Simulation summary

At the PBE+D3(BJ) level, AuHg3O2 (Pmma) shows a volume of 18.8 Å³ per atom.
According to SevenNet-l3i5 (machine-learned potential), cubic barium aluminum tantalate (Ba2AlTaO6) (Fm-3m) has a volume of 13.1 Å³ per atom.
According to PET-OMat-S (machine-learned potential), orthorhombic Cr1 Mn1 O4 (Cmmm) has a volume of 9.8 Å³ per atom. When Cr1 Mn1 O4 (Cmcm) is measured, the volume is 12.84 Å³/atom (298 K, diffraction).
At the SevenNet-0 (machine-learned potential) level, monoclinic Al1 As1 In1 Sb1 (Pm) shows a volume of 29.7 Å³ per atom.
At the PET-MAD-S 1.6 (machine-learned potential) level, tetragonal Ga1 O6 Pb2 V1 (P4/mmm) (P = 12 GPa) shows a volume of 11.0 Å³ per atom.
According to MACE-MPA-0+D3(BJ) (machine-learned potential), hexagonal ordered MoS1.5Te0.5 (P-6m2) ((0001) plane strained biaxially by -1%) has a volume of 18.8 Å³ per atom.
According to MACE-MPA-0 (machine-learned potential), cubic Laves phase LuAl2 (Fd-3m) has a volume of 19.4 Å³ per atom.
According to MACE-MPA-0 (machine-learned potential), tetragonal Cd1 Cu1 S2 (P-4m2) (P = 2 GPa) has a volume of 21.0 Å³ per atom.
At the GGA-PBEsol level, SnSi2Ge3 (P3m1) (+3% biaxial strain in the (0001) plane) shows a volume of 24.7 Å³ per atom.
At the DFT-LDA level, tetragonal lanthanum copper oxyselenide (LaCuOSe) (P4/nmm) ((001) plane strained biaxially by +2%) shows a volume of 17.1 Å³ per atom. As measured, unstrained LaCuOSe (P4/nmm) has a volume of 18.19 Å³/atom (diffraction).
At the GGA-PBE level, tetragonal O6 Pb1 Sn1 Sr1 Ti1 (P4/nmm) shows a volume of 13.2 Å³ per atom.
At the GGA-PBE level, tetragonal strontium nickel tungstate (remark: not the ground state) shows a volume of 12.5 Å³ per atom. In the lab, it shows a volume of 12.22 Å³/atom (diffraction).
At the GGA-PBE level, zinc-blende tin carbide (F-43m) shows a volume of 16.4 Å³ per atom.
At the SevenNet-0 (machine-learned potential) level, trigonal Ge4 Pb1 Si3 (P3m1) shows a volume of 24.7 Å³ per atom.
According to GGA-PBE, orthorhombic scandium niobate (ScNbO4) (Cmmm) has a volume of 12.1 Å³ per atom.
According to GGA-PBEsol, bixbyite alumina (Ia-3) has a volume of 8.8 Å³ per atom. In experiments on Al2O3 (R-3c), the volume is 8.48 Å³/atom (diffraction).